DFT results

BN (boron nitride) in P$\bar{6}$m2, no. 187, V$_{\mathrm{B}}^{0}$ (site 1 of 2), 48-atom cell by DFT-LDA => total spin magnetic moment of the cell 3 μB, maximum spin magnetic moment on a single atom 0.661 μB
CrN (chromium nitride) in P$\bar{6}$m2, no. 187 by vdW-DF-C09 => DOS within ~0.2 eV of E$_{F}$ 0.694 states/eV per atom, average Fermi velocity 3.384 10⁵ m/s
VNb$_{2}$CN$_{2}$ in I4/mmm, no. 139, Nb$_{\mathrm{V}}^{0}$, 30-atom cell by DFT (r2SCAN) => DOS within ~0.4 eV of E$_{F}$ 0.477 states/eV per atom
D03 trimanganese silicide by DFT (PBEsol) (remark: doubtful) => DOS within ~0.4 eV of E$_{F}$ 0.857 states/eV per atom, degree of spin polarisation around E$_{F}$ 69.65 %, maximum spin magnetic moment on a single atom 2.243 μB [experimental value: ordered moment 1.72 μB (D0_3, for Mn, 4.2 K, C site)]
Sc3Y2AlN6 in C2 by DFT (PBEsol) (remark: doubtful: it includes the strain energy of another functional's geometry) => ΔE$_{f}$ -1.77 eV per atom
Mo$_{2}$Se$_{3}$Te in P3m1, no. 156, Bi$_{\mathrm{Mo}}$ (next to 6 Se), 1 in 8 by DFT-LDA (remark: doubtful) => total spin magnetic moment of the cell 0.231 μB, maximum spin magnetic moment on a single atom 0.050 μB
TiO$_{2}$ (titanium dioxide) in Pnma, no. 62, (010) surface plane, 5.7 Å film by DFT (PBE) => surface energy γ 0.21 J/m2 [experimental value: TiO2 (rutile, P42/mnm): mean surface energy 2.2 J/m² (surface enthalpy)]
alpha-SnO in P4/nmm, sheet, 3 layers by vdW-DF => theoretical VBM–CBM gap 1.59 eV [experimental value: SnO (P4/nmm): optical gap 4.2 eV (nanostructure, 1 layer, electron energy-loss onset)]